First-principles data

- hexagonal TiCoSi [P-62m, no. 189], Nb(Ti), 1 out of 9: r2SCAN lattice constant a 5.984 Å, lattice constant c 3.704 Å, mean distance from the doped site to its 15 nearest neighbours 2.820 Å, change in volume per atom 0.443 %
- 1T-TaS2 [P-3m1], Cr substituting for Ta, 11.1% Cr: r2SCAN+rVV10 lattice constant a 3.374 Å, lattice constant c 5.934 Å, mean distance from the doped site to its 6 nearest neighbours 2.408 Å, change in volume per atom 0.208 %
- monoclinic Mg6S5Se [C2/m, no. 12]: HSE06 lattice constant a 6.419 Å, lattice constant b 11.12 Å, lattice constant c 6.417 Å, density 2.962 g/cm³, mean distance to the nearest neighbour 2.582 Å, β of the conventional cell 109.5 °
- orthorhombic AgCNS, Sn(S), 1 out of 8: r2SCAN lattice constant a 7.006 Å, lattice constant b 11.46 Å, lattice constant c 4.117 Å, mean distance from the doped site to its nearest neighbour 2.192 Å, change in volume per atom 1.901 %
- monoclinic CaCrF5 [C2/c, no. 15]: HSE06 lattice constant a 8.993 Å, lattice constant b 6.502 Å, lattice constant c 7.570 Å, density 3.094 g/cm³, mean distance to the nearest neighbour 1.946 Å, β of the conventional cell 114.9 ° [lab value: a = 9.005, b = 6.472, c = 7.533 Å (crystal structure refinement, on the paper's own axes)]
- monoclinic Ti3SiO8 [Pm, no. 6], Bi(Ti) (site 3 of 3), 1 out of 6: HSE06 lattice constant a 5.708 Å, lattice constant b 3.672 Å, lattice constant c 8.923 Å, mean distance from the doped site to its 5 nearest neighbours 2.136 Å, change in volume per atom 1.721 %
- Cs3BP2 [C2/c], Se substituting for P, 1 in 8: r2SCAN lattice constant a 9.921 Å, lattice constant b 9.829 Å, lattice constant c 9.921 Å, mean distance from the doped site to its nearest neighbour 1.879 Å, change in volume per atom 1.585 %
- tetragonal Ti4Ru5Ga [P4/mmm, no. 123]: r2SCAN lattice constant a 3.064 Å, lattice constant c 15.16 Å, density 8.941 g/cm³, mean distance to the nearest neighbour 2.624 Å, shortest distance between two atoms 2.603 Å
- chalcopyrite ZnSnAs2, Ge(As), 1 out of 16: r2SCAN lattice constant a 5.850 Å, lattice constant c 11.82 Å, mean distance from the doped site to its 4 nearest neighbours 2.533 Å, change in volume per atom -0.036 %
- TaAsTe [Immm]: r2SCAN lattice constant a 3.660 Å, lattice constant b 5.389 Å, lattice constant c 12.90 Å, density 10.01 g/cm³, mean distance to the nearest neighbour 2.766 Å, shortest distance between two atoms 2.681 Å
- Hf4RhPd [Cmmm]: r2SCAN lattice constant a 4.629 Å, lattice constant b 10.60 Å, lattice constant c 4.625 Å, density 13.51 g/cm³, mean distance to the nearest neighbour 2.844 Å, shortest distance between two atoms 2.841 Å
- cubic V3Cu [Pm-3n, no. 223]: PBEsol lattice constant a 4.649 Å
- triclinic BaGa2SiSe6 [P1, no. 1]: r2SCAN lattice constant a 6.471 Å, lattice constant b 6.574 Å, lattice constant c 6.721 Å
- tetragonal PdNiGe [P4/nmm, no. 129], Fe(Ni), with 12.5% iron: r2SCAN lattice constant a 3.606 Å, lattice constant c 6.231 Å, mean distance from the doped site to its 12 nearest neighbours 2.601 Å, change in volume per atom 0.086 %
- CaGe3S4 [Pm]: rVV10 lattice constant a 4.080 Å, lattice constant b 3.890 Å, lattice constant c 11.32 Å, β of the conventional cell 91.54 °
- NiAs-type IrSn [P63/mmc], Sb substituting for Ir, 16.7% Sb: r2SCAN lattice constant a 4.209 Å, lattice constant c 5.425 Å, mean distance from the doped site to its 8 nearest neighbours 2.924 Å, change in volume per atom 7.210 %
- BaMg2Ge2, (100)-oriented slab, ~9 Å thick: PBEsol lattice constant a 4.630 Å, lattice constant b 11.35 Å, mean distance to the nearest neighbour 2.791 Å, height between the outermost atoms 7.000 Å
- CuAlSSe [I212121], Sn substituting for Al, 1 in 8: r2SCAN lattice constant a 5.472 Å, lattice constant b 5.475 Å, lattice constant c 10.92 Å, mean distance from the doped site to its 4 nearest neighbours 2.632 Å, change in volume per atom 2.634 %
- Ru2Rh2Co3 [Cm]: PBEsol lattice constant a 4.531 Å, lattice constant b 2.617 Å, lattice constant c 14.70 Å, density 11.20 g/cm³, mean distance to the nearest neighbour 2.536 Å, mean distance from Rh to its 12 nearest neighbours 2.610 Å
- trigonal WTi2C2Si [P3m1, no. 156], Mn(Ti) (site 3 of 4), 1 out of 16: r2SCAN lattice constant a 3.058 Å, lattice constant c 17.59 Å, mean distance from the doped site to its 3 nearest neighbours 2.037 Å, change in volume per atom -0.646 %
- tetragonal Zr2Pd9Al [P4/mmm, no. 123]: r2SCAN lattice constant a 3.969 Å, lattice constant c 11.80 Å
- gasparite-(La) (LaAsO4): HSE06 lattice constant a 6.781 Å, lattice constant b 7.236 Å, lattice constant c 8.427 Å, β of the conventional cell 126.2 ° [lab value: b = 7.21 Å (X-ray diffraction, on the paper's own axes)]
- triclinic Pb4Sn3Te7 [P-1, no. 2]: PBEsol lattice constant a 4.515 Å, lattice constant b 10.07 Å, lattice constant c 11.05 Å
- monoclinic HfNbNiGe2 [C2/m, no. 12]: r2SCAN lattice constant a 9.646 Å, lattice constant b 3.899 Å, lattice constant c 9.458 Å